First-principles data

GGA-PBE gives Pb2Si3C2Ge3 (space group R3m) a mean atomic volume of 20.3 Å³/atom.
GGA-PBEsol predicts that F2STa (space group P4/mmm) (-1% equibiaxial strain in (001)) has a mean atomic volume of 18.8 Å³/atom.
r²SCAN predicts that Ce3O8Zr (space group C2/m) has a mean atomic volume of 12.8 Å³/atom.
GGA-PBE gives AgCl2Cu (space group R3m) (at a pressure of 6 GPa) a mean atomic volume of 19.9 Å³/atom.
PW91 predicts that CdSe2Zn (space group P3m1) has a mean atomic volume of 26.9 Å³/atom.
MS2 gives HfN (space group P63/mmc) a mean atomic volume of 11.8 Å³/atom. When HfN (Fm-3m) is measured, the volume is 11.53 Å³/atom (diffraction).
PET-MAD-S 1.6 (machine-learned potential) predicts that sinoite (N2OSi2) has a mean atomic volume of 11.9 Å³/atom. As measured, it has a volume of 11.76 Å³/atom (diffraction).
GGA-PBE predicts that Ga7Te10 (space group R32) (+1% biaxial strain in the (0001) plane) has a mean atomic volume of 33.9 Å³/atom. In experiments on unstrained Ga7Te10 (R32), the volume is 31.10 Å³/atom (diffraction).
DFT-LDA gives CuPdOSe (space group Cm) a mean atomic volume of 13.8 Å³/atom.
GGA-PBEsol predicts that AlGaInP3 (space group Cm) (+0.8% equibiaxial strain in (100)) has a mean atomic volume of 22.1 Å³/atom.
rev-vdW-DF2 gives ZrSnS3Se (space group P3m1) a mean atomic volume of 23.3 Å³/atom.
MACE-MPA-0 (machine-learned potential) gives MgZn7S8 (space group P3m1) (+3% biaxial strain in the (0001) plane) a mean atomic volume of 21.5 Å³/atom.
PET-OMat-S (machine-learned potential) predicts that CoNiSe2 (space group P-3m1) (-1% equibiaxial strain in (0001)) has a mean atomic volume of 14.9 Å³/atom.
rev-vdW-DF2 predicts that S6Sn2Zr (space group C2/m) has a mean atomic volume of 23.0 Å³/atom.
GGA-PBEsol predicts that Pt2PdNiGe4 (space group Pm) (-4.5% uniaxial strain along [001]) has a mean atomic volume of 15.2 Å³/atom.
GGA-PBE gives AgCoGa (space group P3m1) (spins antiparallel between neighbouring (0001) planes) a mean atomic volume of 14.8 Å³/atom.
SevenNet-l3i5 (machine-learned potential) gives Cd3B2Sn3C2 (space group P-6m2) (+1.6% biaxial strain in the (0001) plane) a mean atomic volume of 18.6 Å³/atom.
MACE-MPA-0 (machine-learned potential) gives NaLaZr2O6 (space group P4/mmm) (at 4 GPa) a mean atomic volume of 14.0 Å³/atom.
PET-OMat-S (machine-learned potential) gives FeNiPt2 (space group P3m1) a mean atomic volume of 13.8 Å³/atom.
PET-OMAD-S (machine-learned potential) gives C2NbZr (space group R-3m) a mean atomic volume of 11.8 Å³/atom.
MACE-MPA-0 (machine-learned potential) predicts that TiTaCo6 (space group P4/mmm) (+3% biaxial strain in the (100) plane) has a mean atomic volume of 12.2 Å³/atom.
MACE-MPA-0 (machine-learned potential) gives As5Ga5InSb (space group P3m1) a mean atomic volume of 25.8 Å³/atom.
SCAN gives AlAs3GaIn (space group Imm2) a mean atomic volume of 24.5 Å³/atom.
r²SCAN predicts that I4Ta (space group P4/mcc) has a mean atomic volume of 45.7 Å³/atom.